First-principles data

1. magnesium cadmium zinc telluride (Mg2CdZnTe4) [P-4m2]: PBEsol+D3 volume per atom 31.2 A^3/atom
2. Sn2Ge2SSe3 [I4/mmm], at 1 GPa: hybrid DFT (HSE06) calculated energy gap 0.00 eV
3. calcium platinum arsenide (CaPtAs2) [Cmcm]: PET-OMat-S (machine-learned potential) volume per atom 21.3 A^3/atom
4. potassium sodium strontium chloride (KNaSr2Cl6) [R3], +0.75% uniaxial strain along [11-20]: DFT (r2SCAN) electron effective mass 0.45 m_e
5. intermetallic Ni5AgSn2 [R3m], at 2 GPa: LAK DOS within ~0.2 eV of E_F 0.639 states/eV per atom
6. γ-MnS [P6_3mc], at 0.5 GPa: BLYP (remark: not the ground state) volume per atom 23.5 A^3/atom; vs observed: MnS (F-43m) at ambient pressure: volume 21.95 Å³/atom (diffraction)
7. C12H10Cl2HgN2O4 [P-1], at 2 GPa: HSE06+D3 longest N–neighbour distance in the first coordination sphere 1.332 Å, relative change in volume ΔV/V_0 -10.49 %
8. Pb4SnSe5 [R-3m], at 4.5 GPa: SG4 volume per atom 25.8 A^3/atom
9. Ge2Mg2NSb3 [C2]: PET-MAD-S 1.6 (machine-learned potential) isotropic shear modulus μ (Hill approximation) 21.73 GPa, VRH Young's modulus 57.30 GPa, Poisson's ratio (Voigt–Reuss–Hill average) 0.318, aggregate compressional wave velocity V_P 4.107 km/s, polycrystalline shear wave velocity 2.121 km/s, elastic-constant Debye temperature T_D 243.0 K
10. Ir4Ru5 [I4/mmm]: PET-OMat-S (machine-learned potential) lowest zone-center optical phonon frequency (negative if imaginary) 70.38 cm^-1
11. AlGa4InLa2Pd2 [Pmm2]: DFT (PBEsol) enthalpy of formation -0.73 eV atom⁻¹
12. In2Pb2Po2S3 [P-3m1], +2.4% biaxial strain in the (0001) plane: DFT (LDA) DOS within ~0.2 eV of E_F 0.062 states/eV per atom
13. sodium scandium oxide (NaScO2) [R-3m]: mTASK electron effective mass 0.63 m_e
14. molybdenum oxide (Mo17O47) [P2/m]: DFT (PBEsol) volume per atom 13.3 A^3/atom
15. K2UF6 [P-62m]: PBEsol+SOC maximum atom-resolved spin moment 1.565 μ_B, magnitude of the largest atomic orbital magnetic moment 2.902 μ_B
16. F2HLi [R-3m], +1.5% biaxial strain in the (11-20) plane: DFT (LDA) calculated energy gap 7.98 eV
17. C5H5NSe3 [P-1]: HISS calculated direct gap E_g,dir 2.053 eV
18. wurtzite-kesterite Ag2S4SiZn: DFT (PBEsol) direction-averaged hole mass m_h (harmonic mean) 0.779 m_e
19. Al4As4InSb [I-4m2], +2.4% biaxial strain in the (001) plane: DFT (r2SCAN) direction-averaged hole mass m_h (harmonic mean) 0.216 m_e, strain energy 8.862 meV per atom, average in-plane stress (tensile positive) 2.300 GPa
20. zinc cadmium sulfide (ZnCd3S4) [Pm]: hybrid DFT (HSE06) calculated energy gap 2.36 eV
21. Cd4MgSTe4 [I-4m2]: DFT (r2SCAN) bulk modulus B 43 GPa
22. strontium scandium oxide (Sr2Sc2O5) [P4/mmm]: vdW-DF2 (remark: doubtful: it includes the strain energy of another functional's geometry) enthalpy of formation -3.59 eV atom⁻¹
23. C3H12AlN [R3m], +1.2% biaxial strain in the (11-20) plane: DD-r²SCANH calculated direct gap E_g,dir 9.094 eV
24. Se5Sn4Te3 [P3m1]: hybrid DFT (HSE06) calculated energy gap 0.00 eV
25. chromium hafnium tantalum carbide (Cr3Hf2Ta3C8) [P2/m], +4.5% uniaxial strain along [001]: PET-OMat-S (machine-learned potential) strain energy 21.92 meV per atom, applied uniaxial stress (σ > 0 for tension) 15.20 GPa
26. BrF2Na [R-3m], at 5 GPa: hybrid DFT (HSE06) calculated energy gap 2.85 eV
27. LaO6SbSn [P-31c]: TM volume per atom 14.3 A^3/atom
28. HfSe2Te2Ti [Cm]: HSE06+D3(BJ) volume per atom 24.4 A^3/atom
29. intermetallic Co7CuNi2 [P3m1]: MACE-MPA-0 (machine-learned potential) lowest zone-center optical phonon frequency (negative if imaginary) 44.01 cm^-1
30. SrRhIrGe2 [I-4m2], +1.5% biaxial strain in the (110) plane: PBEsol+DMFT maximum dynamically screened moment of a d shell in the paramagnetic state 0.040 μ_B, largest unscreened (instantaneous) d-shell local moment 1.155 μ_B, ratio of the quasiparticle effective mass to the band mass 1.025
31. cadmium zinc oxide (CdZn3O4) [P-4m2], -0.75% biaxial strain in the (001) plane: hybrid DFT (HSE06) out-of-plane strain ε_⊥ for the (001) orientation 1.126 %
32. AgAu2Ba4CuO8 [I4/mmm]: BLYP (remark: doubtful: it includes the strain energy of another functional's geometry) enthalpy of formation -1.65 eV atom⁻¹